First-principles data

SevenNet-l3i5 (machine-learned potential) gives a (100) slab of LaSi in Cmcm (6.9 Å film) a γ_surf of 1.05 J m-2.
LDA gives a (11-20) slab of Al3BAs4 in R3m (5.8 Å film) a mean nearest-neighbour distance of 2.251 Å, a distance between the top and bottom atomic planes of the slab of 4.570 Å and a shortest nearest-neighbor distance of 1.758 Å.
r2SCAN predicts that In3Ga2P3As2 in R3m (remark: doubtful: it includes the strain energy of another functional's geometry) has an E_form of -0.39 eV atom⁻¹.
r2SCAN gives PtTe in R-3m an electronic density of states near the Fermi level (within about 0.4 eV) of 0.430 states/eV per atom.
PET-OMat-S (machine-learned potential) gives Li substituting for Ge in MgGePb2N4 in I-4 (1 in 4) a ΔE_sub of 1.09 eV.
PBE gives the (0001) surface of In3Sr in P63/mmc (5.0 Å film) a calculated VBM–CBM gap of 0.00 eV.
MACE-MPA-0 (machine-learned potential) gives Ni4Si3Ge in Pm a shear modulus (VRH average) of 70.30 GPa, an E_VRH of 183.5 GPa and a ν_H of 0.305.
PBEsol gives a (001) slab of B20 MnSi (4.5 Å film) an electronic density of states near the Fermi level (within about 0.2 eV) of 0.636 states/eV per atom, a degree of spin polarisation around E_F of -22.79 % and a maximum atom-resolved spin moment of 2.618 Bohr magnetons.
PBEsol predicts that a (100) film of CoPd (about 8 Å thick ({110} on the underlying cubic axes)) has a calculated VBM–CBM gap of 0.00 eV.
HSE06@PBE gives a Bi atom occupying a Ge lattice site (Bi_Ge) in GeS2 in C2/m (1 in 12) a calculated largest energy gap near the Fermi level of 1.421 eV, a calculated E_LUMO − E_HOMO of 0.686 eV, a M_tot per cell of 0.999 Bohr magnetons and a maximum atom-resolved spin moment of 0.118 Bohr magnetons. Experimentally, undoped GeS2 (amorphous) has an optical gap of 3.2 eV (298 K, approximate).
PBE predicts that the (100) surface of TiO2(B) in C2/m (5.9 Å film) has a mean nearest-neighbour distance of 1.855 Å, a distance between the top and bottom atomic planes of the slab of 4.112 Å and a shortest nearest-neighbor distance of 1.805 Å.
LDA predicts that a sheet of FePSe3 in R-3 (1 layer) (remark: doubtful: it includes the strain energy of another functional's geometry) has an E_form of -0.15 eV atom⁻¹.
PBE predicts that Zr4Al2CN in P-3m1 has an electronic density of states near the Fermi level (within about 0.4 eV) of 0.377 states/eV per atom.
PBEsol predicts that Bi substituting for Mg in MgZnSi2O6 in R3 (1 in 4) has a ΔE_sub of 8.12 eV.
LDA predicts that ZrSSe in C2/m has a calculated largest energy gap near the Fermi level of 0.279 eV and a calculated E_LUMO − E_HOMO of 0.279 eV. Measurements on ZrSSe (alloy, P-3m1) find a band gap of 1.32 eV (optical absorption).
PBE+D3(BJ) predicts that a (110) slab of zincblende CdS (16.5 Å film) has an EA of 4.63 eV. In experiments on CdS (P63mc), the electron affinity is 4.8 eV (single crystal, photoemission).
PBE predicts that the (11-20) surface of HfAl in P-6m2 (6.1 Å film) has a WF of 3.32 eV.
MACE-MPA-0 (machine-learned potential) gives a (110) slab of B2 NiMn in Pm-3m (10.1 Å film) a γ_surf of 1.71 J m-2.
r2SCAN predicts that BaSrZr2O6 in I-42m has a volume per atom of 14.4 Å^3/atom.
AM05 predicts that a (001) film of Sc2AlN3 (about 13 Å thick, with In for the outermost Sc) has an EA of 3.04 eV.
r2SCAN predicts that a (100) slab of Pd2Au3Ag in C2/m (6.9 Å film) has a mean nearest-neighbour distance of 2.820 Å, a distance between the top and bottom atomic planes of the slab of 4.803 Å and a shortest nearest-neighbor distance of 2.783 Å.
PET-OMat-S (machine-learned potential) predicts that Pd2Au3CuSbSi3 in Pm has a largest normal-mode wavenumber at the simulation cell's Brillouin-zone center of 369.3 cm^-1.
PBE+D3 gives a S atom occupying a N lattice site (S_N) (3-fold site) in MgSiN2 in P3m1 (1 in 18) (remark: doubtful: it includes the strain energy of another functional's geometry) a ΔE_sub of 2.01 eV.
SevenNet-l3i5 (machine-learned potential) gives a neutral Fe-on-Co antisite defect (Fe_Co) in Fe7Co in Im-3m (32-atom cell, Fe-rich) an E_f of 0.09 eV.
PBE predicts that a (11-20) slab of TiS in P-6m2 (6.5 Å film) has an EA of 3.80 eV.
PBE+D3 predicts that a (010) slab of In2GaPAs2 in Imm2 (6.2 Å film) has an EA of 4.58 eV.
PBEsol predicts that a (001) slab of rocksalt TaC (6.7 Å film) has a γ_surf of 1.84 J m-2. Experiment gives TaC (phase not stated) a mean surface energy of 1.29 J/m² (1373 K).
PBEsol gives a (11-20) slab of GaAlN2 in P3m1 (4.7 Å film) an EA of 3.90 eV.
PET-OMat-S (machine-learned potential) gives AgCu5Sn2 in Pmm2 an E_form of 0.02 eV atom⁻¹.
rev-vdW-DF2 gives an Al atom occupying a Pt lattice site (Al_Pt) in PtSeTe in P3m1 (1 in 9) an electronic density of states near the Fermi level (within about 0.4 eV) of 0.309 states/eV per atom.
PBEsol predicts that a (010) slab of In5Sn in C2/m (3.4 Å film) has a γ_surf of 0.52 J m-2.
MACE-MPA-0 (machine-learned potential) gives BaSrSnPbO6 in F-43m an E_form of -2.06 eV atom⁻¹.